Q: What does rigid-ion Morse (force field) give for ordered Sn0.25Si0.75O2 (C2)?
A: The wavenumber of the lowest-lying optical phonon at the Brillouin zone centre (negative if imaginary) is 87.39 cm⁻¹.

Experimentally, unstrained MoN (P63mc) has a volume of 10.01 Å³/atom (diffraction).
Q: What does PET-OMat-S (machine-learned potential) give for NiAs-type MoN (+1.5% (0001) biaxial strain)?
A: The average volume per atom is 10 Å³/atom.

Q: What does PET-OMat-S (machine-learned potential) give for ordered Ge0.75Sn0.25 (P-6m2)?
A: The E_f is 0.0 eV/atom.

Task: estimate the PET-OMat-S (machine-learned potential) result for Zr6TiN7 (R-3m).
Answer: polycrystalline shear modulus in the Voigt-Reuss-Hill approximation 133.3 GPa, Young's modulus (Voigt–Reuss–Hill average) 337.4 GPa, elastic stiffness coefficient c11 403.9 GPa, elastic stiffness coefficient c12 142.5 GPa, elastic stiffness coefficient c13 168.7 GPa and elastic stiffness coefficient c33 387.6 GPa

Task: estimate the GGA-PBE result for RuW7 (Im-3m).
Answer: DOS near EF (about ±0.2 eV) 0.710 states/eV per atom

Q: What does GGA-PBEsol give for NbWAsP3 (Cm) (P = 4 GPa)?
A: The maximum first-shell W–neighbour separation r_max is 2.666 angstrom and the volume strain εV is -2.165 %.

Q: What does rev-vdW-DF2 give for CdAl2SnO6 (P-3m1)?
A: The polycrystalline shear modulus in the Voigt-Reuss-Hill approximation is 46.34 GPa, the Young's modulus (Voigt–Reuss–Hill average) is 119.0 GPa, the elastic stiffness coefficient c11 is 257.6 GPa, the elastic stiffness coefficient c12 is 111.8 GPa, the elastic stiffness coefficient c13 is 84.10 GPa and the elastic stiffness coefficient c33 is 63.02 GPa.

Q: What does PET-OMAD-S+D3(BJ) (machine-learned potential) give for trigonal Se (uniaxial [1-100] strain of -4.5%, laterally clamped)?
A: The E(ε) − E(0) is 9.983 meV/atom and the uniaxial stress (tension positive) is -3.388 GPa.